DFT results

monoclinic LiAgPb₂S₃ (space group Cm, No. 8) by r²SCAN -> formation enthalpy -0.71 eV/atom
tetragonal GeBr₄ (germanium(IV) bromide) (space group I4̄2m, No. 121), at 1.5 GPa by HSE06+D3 -> calculated direct gap E_g,dir 4.263 eV, hole eff. mass (directional harmonic avg.) 1.486 mₑ
trigonal HgPbSe (space group P3m1, No. 156) by LDA -> volume 26.1 Å^3/atom
monoclinic Ti₂W₅ (space group C2/m, No. 12) by r²SCAN -> volume 16.0 Å^3/atom
α-cristobalite silicon dioxide (space group P4₁2₁2, No. 92) by PBEsol (remark: without LO-TO splitting) -> highest optical phonon frequency at Γ 1184 1/cm; vs experiment: highest zone-centre phonon 1196 cm⁻¹ (powder, infrared spectroscopy)
D03 triiron aluminide, +1% biaxial strain in the (111) plane by LDA -> electronic density of states near the Fermi level (within about 0.2 eV) 1.196 states/eV per atom, average band velocity magnitude at E_F 1.831 10⁵ m/s, near-E_F spin polarization 10.64 %, maximum local spin moment 2.186 Bohr magnetons, E_MCA (positive: easy axis, negative: easy plane) -0.002 meV per atom, magnetocrystalline anisotropy energy density (positive for an easy axis) -0.029 MJ/m³; vs experiment: unstrained Fe3Al (D03, Fm-3m): ordered moment 1.46 μB (for Fe, 298 K, A site, neutron diffraction); unstrained Fe3Al (Fm-3m): magnetic anisotropy constant -0.008 MJ/m³ (298 K, annealed, fully ordered, 13.9 wt% Al)
orthorhombic CI₃F (space group Pnma, No. 62), at 3 GPa by r²SCAN+rVV10 -> calculated E_gap 1.81 eV
La2MnCo3P4 (space group P-4m2), on the lattice of La2MnIr3P4 by HSE06 -> electronic density of states near the Fermi level (within about 0.2 eV) 0.327 states/eV per atom, near-E_F spin polarization -33.79 %, maximum local spin moment 4.220 Bohr magnetons
monoclinic C₇H₈N₄Te (space group P2₁, No. 4), -1% biaxial strain in the (010) plane by HSE06+D3 -> calculated E_gap 2.43 eV
Pt2AgCu3 (space group P4/mmm) by PBEsol -> electronic density of states near the Fermi level (within about 0.2 eV) 0.527 states/eV per atom, Voigt–Reuss–Hill shear modulus 60.53 GPa, isotropic Young's modulus in the Voigt–Reuss–Hill (VRH) scheme 164.1 GPa, C11 286.8 GPa, C12 128.7 GPa, C13 173.1 GPa
Ta3Nb2MoC6 (space group P3m1) by SCAN+rVV10 (remark: doubtful: it includes the strain energy of another functional's geometry) -> formation enthalpy -0.50 eV/atom
cubic HfMnCoRh (space group F4̄3m, No. 216), +1% uniaxial strain along [001], other dimensions held by PBEsol+DMFT -> calculated E_gap 0.00 eV
monoclinic C₁₀H₂₄P₂O₄ (space group C2/m, No. 12) by rVV10 -> density ρ 1.208 g/cc, mean nearest-neighbor separation 1.213 angstrom, unit-cell edge length a 12.27 angstrom, lattice constant b 8.614 angstrom, c 8.015 angstrom, conventional-cell β 118.8 deg
hexagonal SiP₂O₇ (silicon pyrophosphate) (space group P6₃/m, No. 176), -2% biaxial strain in the (0001) plane by PBEsol -> CBM effective mass 0.54 mₑ
Mn2NiZnC (space group P4/mmm) by vdW-DF2 -> volume 12.0 Å^3/atom
monoclinic Rb₂GeCl₄ (space group C2/m, No. 12), on the lattice of Rb2SnCl4 by HSE06 (remark: doubtful: it relaxed to a cell whose proportions differ from the given one's by over 8%) -> calculated E_gap 3.53 eV
Be2Ge2P3Sb (space group C2) by WC -> calculated direct gap E_g,dir 0.764 eV
monoclinic C₃₀H₁₈ (space group P2₁/c, No. 14) by HSE06+D3 -> calculated E_gap 3.29 eV
rhombohedral Sc₄IrAg₂Zn (space group R3̄m, No. 166) by BEEF-vdW -> formation enthalpy -0.48 eV/atom
orthorhombic AgAlO₂ (silver aluminum oxide) (space group Pna2₁, No. 33) by PBEsol -> calculated direct gap E_g,dir 0.936 eV
monoclinic Co₂NiCu₂Al₅ (space group Cm, No. 8) by SevenNet-l3i5 (machine-learned potential) -> formation enthalpy -0.46 eV/atom
trigonal Ta₂Sn₂S₇Se (space group P3m1, No. 156), at 1 GPa by HISS -> calculated E_gap 0.00 eV
tetragonal Ca₄Sb₂S (space group I4̄2d, No. 122), -0.5% biaxial strain in the (001) plane by HSE12s -> calculated E_gap 1.66 eV
monoclinic Ba₂PbZr₃O₉ (space group C2, No. 5), +3.6% biaxial strain in the (100) plane by r²SCAN -> longest Zr–neighbour distance in the first coordination sphere 2.301 angstrom, perpendicular strain ε_⊥ along the (100) normal -2.284 %